DFT results

- vanadium dioxide (P4/nmm): r²SCAN+U theoretical band gap 2.03 eV [observed: VO2 (phase not stated): band gap 0.61 eV (semiconducting phase, from analysis of transport data, electrical measurements)]
- AgIn2O2(OH)4 (P-1): r²SCAN+rVV10 formation energy -1.25 eV/atom
- β-thallium triborate: r²SCAN+rVV10 volume 11.8 Å³/atom [observed: volume 12.18 Å³/atom (diffraction)]
- Cd₂MnO₄ (Pbam): r²SCAN+U theoretical least direct gap 1.22 eV
- MgGa₂GeO₆ (R3): r2SCAN volume 9.6 Å³/atom
- Al₄Ti₃O₁₂ (R3m), treated as non-magnetic: r²SCAN+U theoretical least direct gap 2.66 eV
- Ba3IrO5 (P4bm): r2SCAN density 6.90 g/cm³, energy above competing phases -3 meV/atom, cohesive energy 5.34 eV/atom
- RbEuS₂ (R3̄m): r2SCAN density 4.30 g/cm³, energy above competing phases 30 meV/atom, cohesive energy 4.05 eV/atom
- HfTa₂Si₂N₆ (R3̄m): r2SCAN density 9.46 g/cm³, energy above competing phases 90 meV/atom, cohesive energy 6.83 eV/atom
- BeV2O6 (P3212), (10-10) surface: r2SCAN (remark: may be polar) surface energy 1.14 J/m2
- KCuFeO₂F₂ (P4/nmm): r²SCAN+U density 4.19 g/cm³, energy above competing phases 149 meV/atom
- ScGaN2 (Pnma): r2SCAN density 5.21 g/cm³, energy above competing phases 311 meV/atom, cohesive energy 5.22 eV/atom